DFT results

Formula	Space group	Functional	V/N [Å³ per atom]	expt.
YbCoH3 (ytterbium cobalt hydride)	Pm-3m	r²SCAN	8.6	-
Li-Pd-Be compound Li2PdBe	F-43m	r²SCAN	12.0	-
Rb2S2 (rubidium sulfide)	P-62m	r²SCAN+rVV10	33.8	Rb2S2 (R-3m): volume 39.38 Å³/atom (diffraction)
PdP2Br4	Immm	rev-vdW-DF2	35.0	-
Ba-Ca-Pt compound BaCaPt	Pnma	r²SCAN	30.7	-
ZrTi2S6 (zirconium titanium sulfide)	P-31m	r²SCAN	21.5	-
LiCuS (lithium copper sulfide)	Cmme	r²SCAN+D4	16.7	-
orthorhombic CsReO4	-	r²SCAN+rVV10	19.4	-
Pb3Sb2 (lead antimonide)	R-3m	r²SCAN+rVV10	32.5	-
NbO2(OCN)	Pc	rev-vdW-DF2	15.0	-
SrAuSb (strontium gold antimonide)	P-6m2	PBE	29.3	SrAuSb (P63/mmc): volume 27.40 Å³/atom (diffraction)
HgNbO3 (mercury niobium oxide)	C2/m	HSE06	18.1	-